Computed values

orthorhombic MnPd2 (#62); DFT (r2SCAN); lattice parameter a 5.463 angstrom; lattice constant b 4.028 angstrom; unit-cell edge length c 8.115 angstrom
RhCuAl2 (Pmm2); DFT (r2SCAN); lattice parameter a 2.978 angstrom; lattice constant b 5.951 angstrom; unit-cell edge length c 8.854 angstrom
trigonal BaCd2Sb2 (#164); DFT (PBE); lattice parameter a 4.856 angstrom; unit-cell edge length c 8.140 angstrom; D_calc 6.051 g/cc; average nearest-neighbor distance ⟨d_NN⟩ 3.047 angstrom; minimum atomic pair distance r_min 2.926 angstrom; vs measured: a = 4.77, c = 8.08 Å (single crystal, single-crystal X-ray diffraction)
CaIn2Si2 (P4mm); DFT (PBEsol); lattice parameter a 4.357 angstrom; unit-cell edge length c 7.153 angstrom
SbSeI (Pnma); PBE+D3(BJ); lattice parameter a 8.617 angstrom; lattice constant b 4.109 angstrom; unit-cell edge length c 10.40 angstrom; vs measured: a = 8.708, b = 4.131, c = 10.422 Å (on the paper's own axes)
hexagonal LiFeN (#186); DFT (PBEsol); lattice parameter a 2.934 angstrom; unit-cell edge length c 8.417 angstrom; D_calc 4.064 g/cc; average nearest-neighbor distance ⟨d_NN⟩ 1.916 angstrom; minimum atomic pair distance r_min 1.759 angstrom
rhombohedral PbSnSeTe (#160), Cl substituting for Se, 25% Cl doping; DFT (r2SCAN); lattice parameter a 4.515 angstrom; unit-cell edge length c 21.41 angstrom; average bond length at the dopant site (6 nearest neighbors) 3.153 angstrom; per-atom volume change ΔV/V_0 1.982 %
trigonal Mg2Cd4S5Se (#156), Ag substituting for Mg (next to 1 S and 3 Se), 1 in every 6 substituted; DFT (PBE); lattice parameter a 4.168 angstrom; unit-cell edge length c 20.52 angstrom; average bond length at the dopant site (4 nearest neighbors) 2.595 angstrom; per-atom volume change ΔV/V_0 0.168 %
orthorhombic TiTaO4 (#65); DFT (PBEsol); lattice parameter a 6.619 angstrom; lattice constant b 6.748 angstrom; unit-cell edge length c 2.984 angstrom
trigonal MgZnSSe (#156), Cl substituting for S (next to 4 Zn), 1 in every 12 substituted; DFT (PBE); lattice parameter a 4.067 angstrom; unit-cell edge length c 19.90 angstrom; average bond length at the dopant site (4 nearest neighbors) 2.658 angstrom; per-atom volume change ΔV/V_0 1.619 %
wurtzite MgTe (#186), As substituting for Te, 1 in every 18 substituted; DFT (PBEsol); lattice parameter a 4.543 angstrom; unit-cell edge length c 7.389 angstrom; average bond length at the dopant site (4 nearest neighbors) 2.575 angstrom; per-atom volume change ΔV/V_0 -1.176 %
CdI2-type HfSe2; r²SCAN+D3(BJ); lattice parameter a 3.752 angstrom; unit-cell edge length c 6.209 angstrom; vs measured: a = 3.745, c = 6.16 Å (hexagonal)
Heusler Ni2MnSb, Li substituting for Ni, 6.25% Li doping; DFT (PBE); lattice parameter a 6.076 angstrom; average bond length at the dopant site (8 nearest neighbors) 2.672 angstrom; per-atom volume change ΔV/V_0 0.540 %
hexagonal CsTaTe3 (#194), Ba substituting for Cs, 1 in every 6 substituted; DFT (r2SCAN) (remark: doubtful: the cells may differ in a second way, such as a distortion that only some of them made, so their differences needn't come from the stated change); lattice parameter a 8.109 angstrom; unit-cell edge length c 6.399 angstrom; average bond length at the dopant site (12 nearest neighbors) 3.926 angstrom; per-atom volume change ΔV/V_0 -2.672 %
scheelite-type YVO4 (I41/a); DFT (r2SCAN); lattice parameter a 5.034 angstrom; unit-cell edge length c 11.20 angstrom; D_calc 4.770 g/cc; average nearest-neighbor distance ⟨d_NN⟩ 1.832 angstrom; minimum atomic pair distance r_min 1.727 angstrom; vs measured: a = 5.04, c = 11.24 Å (powder, X-ray diffraction); YVO4 (I41/amd): density 4.22 g/cm³ (298 K)
rhombohedral Ga2CS (#160), Ge substituting for Ga (3-fold site), 1 in every 14 substituted; DFT (PBEsol) (remark: doubtful); lattice parameter a 3.451 angstrom; average bond length at the dopant site (3 nearest neighbors) 1.985 angstrom
GeSi4 (Cm), Mg substituting for Si (site 6 of 8), 1 in 24; DFT (r2SCAN); lattice parameter a 12.95 angstrom; lattice constant b 3.882 angstrom; unit-cell edge length c 9.588 angstrom; average bond length at the dopant site (4 nearest neighbors) 2.569 angstrom; per-atom volume change ΔV/V_0 1.836 %
trigonal AgCuAl3 (#156), Li substituting for Ag, 1 in every 6 substituted; DFT (r2SCAN); lattice parameter a 4.209 angstrom; unit-cell edge length c 5.194 angstrom; average bond length at the dopant site (11 nearest neighbors) 2.658 angstrom; per-atom volume change ΔV/V_0 -0.707 %
monoclinic Mo2Pt4NiSi5 (#6), Ge substituting for Si (site 5 of 5), 1 in every 10 substituted; DFT (r2SCAN); lattice parameter a 5.485 angstrom; lattice constant b 3.430 angstrom; unit-cell edge length c 9.410 angstrom; average bond length at the dopant site (8 nearest neighbors) 2.620 angstrom; per-atom volume change ΔV/V_0 0.589 %
B20 MnSi (P213); DFT (PBEsol); lattice parameter a 4.472 angstrom; D_calc 6.168 g/cc; average nearest-neighbor distance ⟨d_NN⟩ 2.260 angstrom; minimum atomic pair distance r_min 2.260 angstrom; vs measured: a = 4.55 Å (FeSi type (B20)), density 5.9 g/cm³ (288 K)
MoSi2-type CuZr2; DFT (r2SCAN); lattice parameter a 3.216 angstrom; unit-cell edge length c 11.20 angstrom; D_calc 7.050 g/cc; average nearest-neighbor distance ⟨d_NN⟩ 2.853 angstrom; minimum atomic pair distance r_min 2.853 angstrom; vs measured: a = 3.22, c = 11.183 Å (C11b)
rhombohedral ScAlO3 (#161), Zr substituting for Al, 12.5% Zr doping; DFT (PBEsol); lattice parameter a 5.124 angstrom; unit-cell edge length c 13.36 angstrom; average bond length at the dopant site (6 nearest neighbors) 2.095 angstrom; per-atom volume change ΔV/V_0 3.733 %
monoclinic Hf2TiN3 (#12), C substituting for N (site 2 of 2), 1 in every 15 substituted; DFT (PBEsol); lattice parameter a 5.421 angstrom; lattice constant b 9.386 angstrom; unit-cell edge length c 3.135 angstrom; average bond length at the dopant site (6 nearest neighbors) 2.184 angstrom; per-atom volume change ΔV/V_0 0.506 %
Ga7Al7SbAs13 (R3); DFT (PBEsol); lattice parameter a 10.70 angstrom; unit-cell edge length c 19.81 angstrom
monoclinic HfZr2S6 (#12), Sb substituting for Zr, 16.7% Sb doping; PBE+D3(BJ); lattice parameter a 13.06 angstrom; lattice constant b 3.638 angstrom; unit-cell edge length c 8.512 angstrom; average bond length at the dopant site (6 nearest neighbors) 2.590 angstrom; per-atom volume change ΔV/V_0 0.913 %
triclinic Si5C4Sn (#1); DFT (PBE); lattice parameter a 3.297 angstrom; lattice constant b 4.746 angstrom; unit-cell edge length c 8.945 angstrom; D_calc 3.844 g/cc; average nearest-neighbor distance ⟨d_NN⟩ 1.876 angstrom; Sn–neighbour distance averaged over the 3 closest atoms 2.184 angstrom
trigonal ScInGa2Se6 (#164), As substituting for Se (next to 3 Ga), 1 in every 18 substituted; DFT (r2SCAN); lattice parameter a 3.945 angstrom; average bond length at the dopant site (3 nearest neighbors) 2.429 angstrom; per-atom volume change ΔV/V_0 0.449 %
triclinic In2AlGaSb3As (#1); DFT (r2SCAN); lattice parameter a 4.406 angstrom; lattice constant b 7.636 angstrom; unit-cell edge length c 7.642 angstrom
ScNi3 (Pm-3m), Co substituting for Ni, 8.33% Co; DFT (PBEsol); lattice parameter a 3.654 angstrom; average bond length at the dopant site (12 nearest neighbors) 2.582 angstrom; per-atom volume change ΔV/V_0 -0.019 %
rhombohedral HgSiN2 (#160), Ge substituting for Si, 1 in every 7 substituted; DFT (PBEsol); lattice parameter a 3.144 angstrom; unit-cell edge length c 17.62 angstrom; average nearest-neighbor distance at the doped site 1.745 angstrom; per-atom volume change ΔV/V_0 1.534 %
monoclinic In2Al2N3P (#8), O substituting for N (next to 2 Al), 1 in every 12 substituted; DFT (PBEsol); lattice parameter a 12.79 angstrom; lattice constant b 3.502 angstrom; unit-cell edge length c 6.073 angstrom; average bond length at the dopant site (2 nearest neighbors) 1.853 angstrom; per-atom volume change ΔV/V_0 1.053 %
monoclinic InGa2AlSb4 (#6); DFT (PBE); lattice parameter a 7.355 angstrom; lattice constant b 4.447 angstrom; unit-cell edge length c 7.746 angstrom